DFT results

compound & symmetry & case & functional & E_f [eV per atom] & lab value \\
\hline
rock salt thorium mononitride & - & - & r²SCAN & -1.7 & formation enthalpy = -90.6 kcal/mol (298 K, derived using literature Th3N4 formation enthalpy and assumed heat capacity change, N2 equilibrium pressure) \\
BaSb3 & C2/m & - & r²SCAN & -0.7 & - \\
Na2CrF4 & P2_1/c & - & r²SCAN+U & -2.9 & - \\
Nb3C & C222_1 & spin-paired calculation & r²SCAN & -0.3 & - \\
Nb3AuZn & I4mm & - & r²SCAN & -0.1 & - \\
MgBeTe2 & I-42d & - & r²SCAN & -0.7 & - \\
Ca5V3O13 & P63/m & - & r²SCAN & -3.0 & - \\
orthorhombic Ca2Si & Pnma & - & HSE06+D3 & -0.6 & formation enthalpy = -168 kJ/mol (powder, 298 K, Knudsen effusion mass spectrometry and microbalance) \\
Ti3Ta & Imm2 & - & r²SCAN & 0.1 & - \\
YScO2 & R-3m & - & r²SCAN & -3.2 & - \\
Ge5Te6 & R-3m & - & r²SCAN+rVV10 & 0.0 & - \\
Ruddlesden–Popper SrNd2Al2O7 & - & - & r²SCAN+rVV10 & -3.6 & - \\
Cd2OTe & I-42d & - & HSE06 & -0.7 & - \\
La3Rh4P4 & Immm & - & r²SCAN & -1.3 & - \\
CuMnInSe3 & Cm & - & r²SCAN+rVV10 & -0.6 & - \\
Tl2Te3 & C2/c & - & vdW-DF-cx & -0.2 & formation enthalpy = -90.2 kJ/mol (at 298 K, by electromotive force measurements) \\
YTOS (Y2Ti2O5S2) & I4/mmm & - & r²SCAN & -3.2 & - \\
LiZr3In4 & P4/mmm & - & r²SCAN+rVV10 & -0.4 & - \\
Pr2Dy3Si4 & P2_1/c & - & r²SCAN & -0.8 & - \\
SmGd3Al4O12 & Pm & - & r²SCAN & -3.6 & - \\
ordered Cs0.5Na0.5O & P6_3/mmc & - & r²SCANh & -1.1 & - \\
stannite-type CZTSe & - & - & r²SCAN & -0.5 & Cu2ZnSnSe4 (I-4): formation enthalpy = -391.91 kJ/mol (298 K, calorimetry from elements) \\
Y2Co3 & Cmce & - & r²SCAN+rVV10 & -0.1 & - \\
CaAg6Al6 & Immm & - & r²SCAN & -0.2 & - \\